First-principles data

When Ga$_7$P$_5$Sb$_2$ [R3m, rhombohedral] is calculated with PET-OMat-S (machine-learned potential), the shear modulus (Hill average) is 36.96 GPa, the Young's modulus (Hill average) is 92.39 GPa, the elastic constant C11 is 113.9 GPa, the elastic constant C12 is 34.95 GPa, the elastic constant C13 is 31.23 GPa and the elastic constant C33 is 132.0 GPa.

We ran r2SCAN meta-GGA on TiNb2N [P4/nmm] and found that its density is 7.306 g/cm³, its mean distance to the nearest neighbour is 2.220 Å, its lattice constant a is 3.140 Å, its lattice constant c is 11.42 Å and its mean distance from the Ti site to its 5 nearest neighbours is 2.179 Å.

When CdHgZn$_2$Te$_4$ [P-42m, tetragonal] is calculated with r2SCAN+D3(BJ)+SOC, the hole mass (harmonic mean over directions) is 0.125 m_e.

We ran DFT-LDA on Sr$_2$HfS$_4$ [I4/mmm, tetragonal] (on the lattice of Ba2HfS4) and found that its theoretical smallest direct gap is 0.718 eV.

We ran DFT (PBEsol) on Sc$_4$InN$_2$S [P-6m2, hexagonal] and found that its lowest optical phonon at the zone centre (negative if imaginary) is 77.89 cm⁻¹, its resistivity from phonons at 300 K (along c) is 318.1 μΩ cm, its electron-phonon coupling constant λ is 0.318 and its electrons' mean free path at 300 K is 6.858 nm.

When Ge2Bi2Te3Se3 [Cm] is calculated with r2SCAN+rVV10 (remark: doubtful: it includes the strain energy of another functional's geometry), the energy of mixing from GeBiTe3 and GeBiSe3 in the P-31m structure is 8.276 meV/atom.

When NbW [Cmmm, orthorhombic] is calculated with DFT-LDA, the density of states within about 0.2 eV of the Fermi level is 0.628 states/eV per atom and the mean Fermi velocity is 7.496 10⁵ m/s.

We ran MN15 on h-BN (-2.4% biaxial strain in the (0001) plane) and found that its theoretical smallest direct gap is 7.744 eV. As measured, BN (hexagonal (layered), P63/mmc) has a smallest direct gap of 6.42 eV (film, 300 K, photocurrent excitation spectroscopy).

We ran SevenNet-0 (machine-learned potential) on ScRhZn$_4$ [F-43m, cubic] (+2.4% uniaxial strain along [001], other dimensions held) and found that its energy relative to the unstrained cell is 2.945 meV/atom and its uniaxial stress, positive in tension is 2.499 GPa.

When YPd$_6$Ga [P4/mmm, tetragonal] is calculated with r2SCAN meta-GGA, the lattice constant a is 4.043 Å, the lattice constant c is 7.800 Å, the density is 10.38 g/cm³ and the mean distance to the nearest neighbour is 2.747 Å.

We ran DFT (PBEsol) on Sr$_2$BN$_2$I [R-3m, rhombohedral] (remark: doubtful) and found that its hole mass (harmonic mean over directions) is 3.021 m_e.

We ran SevenNet-0 (machine-learned potential) on SrSnO$_2$ [Pmmn, orthorhombic] and found that its volume is 22.8 Å³ per atom.

We ran r2SCAN-L on rock-salt BaO [Fm-3m] and found that its volume is 21.2 Å³ per atom.

We ran rev-vdW-DF2 on Si$_4$C$_3$Ge [Pmm2, orthorhombic] (+2% biaxial strain in the (001) plane, other dimensions held) (remark: doubtful) and found that its energy relative to the unstrained cell is 11.10 meV/atom.

We ran PET-OMat-S+D3(BJ) (machine-learned potential) on Be2Cd2HgTe5 [R3m] (remark: without LO-TO splitting) and found that its highest zone-center phonon is 493 cm⁻¹.

We ran r2SCAN meta-GGA on Cu$_2$CdSnSeS$_3$ [Cm, monoclinic] (remark: doubtful: the gap is so narrow that the bands may be inverted) and found that its electron effective mass is 0.06 electron masses.

When ZrGe5O3 [P31m] is calculated with PBEsol+SOC, the density of states within about 0.2 eV of the Fermi level is 0.487 states/eV per atom.

When TiGeO$_4$ [I-4m2, tetragonal] (on the lattice of TiSnO4) is calculated with r2SCAN meta-GGA (remark: doubtful: two programs disagree under PBEsol), the static dielectric constant is 35.7.

When K$_2$PtF$_4$Cl$_2$ [I4/mmm, tetragonal] is calculated with r2SCAN meta-GGA, the density is 4.036 g/cm³, the mean distance to the nearest neighbour is 2.286 Å, the lattice constant a is 6.466 Å, the lattice constant c is 8.269 Å and the mean distance from the K site to its 12 nearest neighbours is 3.147 Å.

When AgMgRhH$_6$ [F-43m, cubic] (on the lattice of NaMgRhH6) is calculated with DFT (PBEsol) (remark: without LO-TO splitting), the highest zone-center phonon is 1941 cm⁻¹.

We ran r2SCAN+rVV10 on Sb$_2$AsBi$_9$ [P1, triclinic] and found that its bulk modulus is 36 GPa.

When MnFePt$_4$Ni$_4$ [P2/m, monoclinic] is calculated with r2SCAN meta-GGA (remark: not the ground state), the density of states within about 0.4 eV of the Fermi level is 0.907 states/eV per atom, the spin polarisation near the Fermi level is -46.76 %, the highest zone-centre vibration of the computed cell is 316.9 cm⁻¹, the largest spin moment on one atom is 3.673 μB and the energy of mixing from FePt2Ni2 and MnPt2Ni2 in the R-3m structure is -2.415 meV/atom.

When MgCdS$_2$ [I-42d, tetragonal] is calculated with r2SCAN50, the theoretical band gap is 5.74 eV.

We ran PET-OMat-S (machine-learned potential) on BaSe$_2$ [I4/mcm, tetragonal] and found that its volume is 32.4 Å³ per atom. In the lab, BaSe2 (C2/c) shows a volume of 33.10 Å³/atom (diffraction).

When monoclinic ZrO$_2$ [P2$_1$/c, monoclinic] is calculated with PBEsol0, the theoretical smallest direct gap is 5.946 eV. In the lab, it shows a smallest direct gap of 5.3 eV (monoclinic, electron energy loss spectroscopy).

We ran GW (G₀W₀@PBE) on B2 VRu (+3% biaxial strain in the (110) plane, other dimensions held) and found that its density of states within about 0.2 eV of the Fermi level is 1.934 states/eV per atom and its mean Fermi velocity is 2.354 10⁵ m/s.

We ran rSCAN on MoSnS$_4$ [I-4, tetragonal] and found that its theoretical smallest direct gap is 0.272 eV.

When CaLaIrCu [P3m1, trigonal] is calculated with PET-OMat-S (machine-learned potential) (remark: without LO-TO splitting), the highest zone-center phonon is 196 cm⁻¹.

When Ba$_2$Te$_2$SeS [P1, triclinic] is calculated with DFT (PBEsol) (remark: doubtful: the gap is so narrow that the bands may be inverted), the electron effective mass is 0.05 electron masses.

When InAlGa2As4 [#8] is calculated with HSE06 hybrid DFT, the volume is 24.2 Å³ per atom.

We ran r2SCAN+D3(BJ) on Sr$_2$SCl$_2$ [P-3m1, trigonal] (remark: doubtful: it relaxed to a cell whose proportions differ from the given one's by over 8%) and found that its formation energy is -2.74 eV per atom.

When Li$_3$HF$_2$ [C2/c, monoclinic] is calculated with HSEsol (remark: doubtful: it includes the strain energy of another functional's geometry), the energy of mixing from LiF and LiH in the Fm-3m structure is 20.29 meV/atom.